{"compound": "Ti5Se4", "space_group": "I4/m, #87", "system": "biaxially strained by -1.5% in the (001) plane", "method": "r²SCAN", "atomic volume [Å3/atom]": 17.8}
{"compound": "Ga2AlAs3", "space_group": "Imm2, #44", "system": "biaxially strained by +3% in the (001) plane", "method": "PET-OMat-S (machine-learned potential)", "atomic volume [Å3/atom]": 24.5}
{"compound": "wurtzite AlAs", "method": "GGA-PBEsol", "atomic volume [Å3/atom]": 22.9, "experiment": "AlAs (F-43m): volume 22.67 Å³/atom (diffraction)"}
{"compound": "HfSiC2", "space_group": "R3m, #160", "system": "biaxially strained by +1.5% in the (0001) plane", "method": "PET-OMat-S (machine-learned potential)", "atomic volume [Å3/atom]": 13.6}
{"compound": "InAl4As3Sb2", "space_group": "R3m, #160", "method": "GGA-PBEsol", "atomic volume [Å3/atom]": 26.5}
{"compound": "SrTiNi2Bi2", "space_group": "R3m", "system": "-0.8% biaxial strain in the (0001) plane", "method": "MACE-MPA-0 (machine-learned potential)", "atomic volume [Å3/atom]": 23.2}
{"compound": "ordered Ge0.5Si0.5O2", "space_group": "P2/c, #13", "system": "biaxially strained by -1% in the (001) plane", "method": "PET-OMAD-S (machine-learned potential)", "atomic volume [Å3/atom]": 8.3}
{"compound": "Ca2TiSnO6", "space_group": "Pmm2, #25", "method": "GGA-PBEsol", "atomic volume [Å3/atom]": 12.5}
{"compound": "ordered ZnS0.75Se0.25", "space_group": "P3m1, #156", "system": "biaxially strained by +1% in the (11-20) plane", "method": "GGA-PBEsol", "atomic volume [Å3/atom]": 20.3}
{"compound": "Ag5CuSn2", "space_group": "Pmm2, #25", "system": "+3% uniaxial strain parallel to [100]", "method": "SevenNet-l3i5 (machine-learned potential)", "atomic volume [Å3/atom]": 18.8}
{"compound": "C", "space_group": "R-3, #148", "system": "at 2.5 GPa", "method": "GGA-PBE", "atomic volume [Å3/atom]": 5.6, "experiment": "C (Fd-3m) at ambient pressure: volume 5.67 Å³/atom (323 K, diffraction)"}
{"compound": "ordered Ga0.5Al0.5As", "space_group": "P3m1, #156", "method": "r2SCAN+SOC", "atomic volume [Å3/atom]": 22.8}
{"compound": "GeSi2", "space_group": "Imm2", "system": "at 0.5 GPa", "method": "LDA", "atomic volume [Å3/atom]": 20.1}
{"compound": "LaYO3", "space_group": "P3m1", "method": "GGA-PBEsol", "atomic volume [Å3/atom]": 14.6}
{"compound": "wurtzite MgTe", "system": "at 3 GPa", "method": "MACE-MPA-0 (machine-learned potential)", "atomic volume [Å3/atom]": 32.1, "experiment": "MgTe (P63mc) at ambient pressure: volume 32.42 Å³/atom (diffraction)"}
{"compound": "KBiSn2O6", "space_group": "C2/m", "method": "GGA-PBE", "atomic volume [Å3/atom]": 18.6}